DFT results

bismoclite (bismuth oxychloride), geometry optimized at the r²SCAN+rVV10 level
functional: G0W0@r2SCAN
calculated band gap: 4.03 eV
experiment: band gap = 3.3 eV (matlockite, indirect, approximate)

titanite-type CaSi2O5 (C2/c)
functional: vdW-DF3-opt2
lattice constant a: 6.357 Å
lattice constant b: 8.428 Å
lattice constant c: 6.575 Å
cell angle β: 113.19 degrees
experiment: a = 6.342 Å (single crystal, single-crystal X-ray diffraction at room pressure, on the paper's own axes)

fluorite cadmium fluoride
functional: RPBE
volume: 14.4 Å³ per atom
experiment: volume = 13.03 Å³/atom (diffraction)

lithium gallate (Pna21, no. 33)
functional: hybrid DFT (HSE06)
remark: of the electrons alone, at long wavelengths
refractive index: 1.73
birefringence: 0.0287
experiment: refractive index = 1.7626 (single crystal, at 580 nm, middle principal value)

trigonal lithium niobate
functional: BLYP
lattice constant a: 5.234 Å
lattice constant c: 14.166 Å
experiment: a = 5.147, c = 13.856 Å (stoichiometric, hexagonal axes)

sursassite Al3H3Mn2O14Si3
functional: PBE0
calculated least direct gap: 5.94 eV

antifluorite lithium selenide
functional: MS2
formation energy: -1.35 eV per atom
experiment: formation enthalpy = -417 kJ/mol, or -1.44 eV/atom (CaF2 structure (C1), 298 K)

molybdenum borocarbide (Cmcm, no. 63)
functional: DFT (r2SCAN)
bulk modulus: 333 GPa

rock-salt rubidium iodide (Fm-3m, no. 225)
functional: DFT-PBE
remark: without LO-TO splitting
highest zone-center phonon frequency: 65 cm⁻¹
experiment: RbI (Fm-3m): highest zone-centre phonon = 76 cm⁻¹ (film, far-infrared transmission)

monteponite (cadmium oxide)
functional: PBE0
calculated band gap: 1.56 eV
experiment: band gap = 0.84 eV (100 K, thermoreflectance)

pyrochlore yttrium dititanate, with r2SCAN cell and atomic positions
functional: LAK
calculated band gap: 3.45 eV

MgCu2-type HfMo2
functional: vdW-DF-cx
lattice constant a: 7.498 Å
experiment: a = 7.56 Å (C15 Cu2Mg type)